Q: What does revPBE give for chalcopyrite AgGaS2 (space group I-42d) (remark: the highest polar mode's)?
A: The zone-center TO phonon frequency is 324 cm-1.

Measurements on YAg (Pm-3m) find a formation enthalpy of -53.6 kJ/mol.
Q: What does r²SCAN give for B2 YAg?
A: The ΔEf is -0.3 eV/atom.